Simulation summary

L21 NbFe2Al, biaxially strained by +1% in the (110) plane / LC-ωPBE / volume: 12.3 Å³/atom
LiLaYC3O9F (P3m1) / SevenNet-l3i5 (machine-learned potential) / volume: 11.5 Å³/atom
YCu4Al2 (I4/mmm) / r2SCAN+SOC / volume: 14.7 Å³/atom
RbNaZnS2 (C2/c) / r2SCAN+D3(BJ) / volume: 24.8 Å³/atom
Sc2RuZn2 (I4/mmm) / PET-OMat-S (machine-learned potential) / volume: 17.2 Å³/atom
IBrCl2 (Cm) / rVV10 / volume: 33.7 Å³/atom
NiCu3Al2 (Cmmm) / HSE / volume: 12.4 Å³/atom
Sr2AuBiO6 (C2/m), +1.6% biaxial strain in the (010) plane / GGA-PBEsol / volume: 15.2 Å³/atom
Ti2CoGa3 (P4/mmm) / r²SCAN / volume: 14.2 Å³/atom
Sc2NiAl (P4/mmm) / HSE / volume: 17.7 Å³/atom
CaCdAsH (P63mc), +0.5% uniaxial strain along [11-20] / GGA-PBEsol / volume: 19.6 Å³/atom
FrInO2 (I-42d) / GGA-PBEsol / volume: 21.3 Å³/atom
Mg6In2O (P4/mmm) / MACE-MPA-0 (machine-learned potential) / volume: 19.5 Å³/atom
Ge3SSeTe (Cm) / r²SCAN / volume: 24.6 Å³/atom
Ag4SrSb2 (R-3m) / r2SCAN+SOC / volume: 23.5 Å³/atom [experimental value: volume = 23.19 Å³/atom (295 K, diffraction)]
θ-Al2O3 (C2/m) / DFT-LDA / volume: 9.2 Å³/atom [experimental value: volume = 9.37 Å³/atom (diffraction)]
TiRuIrAl (F-43m) / r²SCAN / volume: 13.9 Å³/atom
Mg2Zn2SSe3 (Pmm2) / r²SCAN / volume: 23.6 Å³/atom
Ge3Sn2Se4Te (R3m) / GGA-PBEsol / volume: 24.4 Å³/atom
Pb4SnS3Se2 (Imm2) / DFT-LDA / volume: 25.8 Å³/atom
BeAg2SnSe4 (I-4) / MACE-MPA-0 (machine-learned potential) / volume: 25.0 Å³/atom
Ti6RuAlC4 (P-6m2) / GGA-PBEsol / volume: 12.0 Å³/atom
BaNi2Si (Pmmn) / PET-OMat-S (machine-learned potential) / volume: 20.1 Å³/atom
Ba4Zr3PbO12 (Im-3m), -1.6% uniaxial strain along [111] / SevenNet-l3i5 (machine-learned potential) / volume: 15.5 Å³/atom
ordered Mg0.5Hg0.5Te (Pmn2_1), 3 GPa / r²SCAN / volume: 32.4 Å³/atom
Ti4AuAsC2 (P-6m2) / DFT-LDA / volume: 12.9 Å³/atom
half-Heusler HfIrSb / DFT-LDA / volume: 20.0 Å³/atom
Ca3SnSe4 (P4/mmm) / HSE / volume: 26.6 Å³/atom
Zn2Cd3In2S8 (F222) / PET-OMAD-S (machine-learned potential) / volume: 23.5 Å³/atom
BaAuP (P6_3/mmc) / vdW-DF3-opt2 / volume: 25.6 Å³/atom
Y2RuNiZn (Imm2), -2% biaxial strain in the (001) plane / r²SCAN / volume: 18.7 Å³/atom
In3GaTeSe2S (Pm) / optB88-vdW / volume: 27.5 Å³/atom